Comparing methods with experiment: volume

### RbGeSbO5 (Pna21)
| source | value | notes |
|---|---|---|
| r2SCAN meta-GGA | 15.27 Å³/atom | calculated |
| measured | 15.07 Å³/atom | diffraction |

### (C2H10N2)Br2 (C2/m)
| source | value | notes |
|---|---|---|
| r2SCAN+D4 | 10.64 Å³/atom | calculated |
| r2SCAN+rVV10 | 10.47 Å³/atom | calculated |
| measured | 10.63 Å³/atom | 100 K, diffraction |

### AgBiP2S6 (P-1)
| source | value | notes |
|---|---|---|
| DFT-LDA | 20.7 Å³/atom | calculated |
| r2SCAN meta-GGA | 23.07 Å³/atom | calculated |
| DFT (PBEsol) | 21.79 Å³/atom | calculated |
| measured | 21.67 Å³/atom | 293 K, diffraction |

### Hg4As2O7 (Pnma)
| source | value | notes |
|---|---|---|
| r2SCAN meta-GGA | 17.36 Å³/atom | calculated |
| measured | 16.95 Å³/atom | diffraction |